Calculated properties

Q: What does DFT-HSE06 give for Ni15RhSi8O32 (#2)?
A: The V/N is 9.4 Å³/atom.

Q: What does DFT-r2SCAN give for V7Ga (#139)?
A: The maximum local magnetic moment is 1.03 μB, the Js is 0.00 T, the magnitude of the spin polarization at the Fermi level is 0.00 % and the energy by which FM order is favored over the best competing order is -32 meV per magnetic atom.

Q: What does DFT-r2SCAN give for Pd3S4 (331) (#227)?
A: The r²SCAN adsorption energy of H is -0.27 eV, the r²SCAN adsorption energy of CO is -1.143 eV and the atomic hydrogen adsorption energy minus CO adsorption energy from the r²SCAN meta-GGA is 0.87 eV.

Task: estimate the r2SCAN+rVV10 result for NbSeS (#164) (spin polarisation off).
Answer: calculated electronic band gap 0.00 eV

Task: estimate the DFT-r2SCAN result for Sm2Sn2O7 (#14).
Answer: ρ_calc 7.21 g/cm3 and energy above the lowest-energy combination of other phases 185 meV per atom

Q: What does r2SCAN+rVV10 give for InAsTe2 (#160)?
A: The E_form is -0.06 eV atom⁻¹.

Experiment gives ZnMoO4 (P-1) an optical gap of 3.96 eV (roughly, as the cut-off of a 2 mm thickness, at an unstated temperature, by optical transmission, on a single crystal).
Task: estimate the DFT-HSE06 result for α-ZnMoO4.
Answer: calculated lowest direct bandgap 5.17 eV

Task: estimate the r2SCAN+U result for Sr2CdWO6 (#14).
Answer: ρ_calc 6.89 g/cm3 and energy above the lowest-energy combination of other phases -15 meV per atom

Experiment gives PrTiGe (P4/nmm) a volume of 22.24 Å³/atom (diffraction).
Task: estimate the DFT-r2SCAN result for PrTiGe (#129).
Answer: V/N 23.1 Å³/atom

Q: What does the study of adsorption in HSE06 (starting from r2SCAN+rVV10's structures) give for ordered Hg0.25Zn0.75Te (010) (#31)?
A: The E_ads(O) from HSE06 is 2.14 eV, the E_ads(S) from HSE06 is 0.67 eV and the HSE06 adsorption energy of O relative to that of S is 1.47 eV.

Q: What does DFT-r2SCAN give for Hf3IrN (130) (#63)?
A: The surface energy per unit area is 1.96 J/m^2.

Task: estimate the r2SCAN+rVV10 result for Re3Se7Br7 (#159).
Answer: incompressibility 15 GPa

Task: estimate the DFT-r2SCAN result for Ca24Hf3NbO32 (#123).
Answer: G 73 GPa and Young's modulus 180 GPa

Q: What does r2SCAN+D4 give for La2O2Te (I4/mmm)?
A: The incompressibility is 74 GPa.

Task: estimate the DFT-r2SCAN result for the (201) surface of SrTa2O6 (Pnma).
Answer: ionisation energy 6.00 eV

Task: estimate the r2SCAN+rVV10 result for Ti4SnO10 (#2).
Answer: net magnetization 0.00 μB/atom

Q: What does r2SCAN+D4 give for Zn8SbP7Se8S16 (Cm)?
A: The E_form is -0.45 eV atom⁻¹.

Task: estimate the r2SCAN+rVV10 result for YbIn2 (11-20) (#194).
Answer: work function 4.17 eV

Task: estimate the DFT-r2SCAN result for L21 ThAu2In.
Answer: ρ_calc 13.49 g/cm3, energy above the lowest-energy combination of other phases -40 meV per atom, cohesive energy per atom 4.49 eV atom⁻¹ and D(EF) 0.48 per eV per atom

Q: What does DFT-HSE06 give for ZnHf(BO3)2 (#148)?
A: The calculated lowest direct bandgap is 6.66 eV and the calculated E_gap with SO coupling is 6.55 eV.

Task: estimate the DFT-r2SCAN result for neutral V_Se in chalcopyrite CuAlSe2 (under selenium-rich conditions).
Answer: E_f 3.45 eV

Q: What does r2SCAN+U, with faces that a learned potential relaxed and DFT didn't give for Tl3MnO4 (#173)?
A: The E_f (5 nm NP, from slabs relaxed by MLIP, not DFT) is -1.092 eV atom⁻¹.

Task: estimate the DFT-r2SCAN result for SiP2O7 (#176).
Answer: electron Fröhlich coupling constant α 1.86, large electron polaron binding energy 208.6 meV, electron large-polaron effective mass 0.748 m_0, Fröhlich polaron coupling constant αh of valence-band holes 4.03, large hole polaron binding energy 465.0 meV and hole large-polaron effective mass 8.638 m_0

Experimentally, Ga2Se3 (phase not stated) has a formation enthalpy of -406 kJ/mol.
Q: What does r2SCANh give for beta-Ga2Se3?
A: The E_form is -0.74 eV atom⁻¹.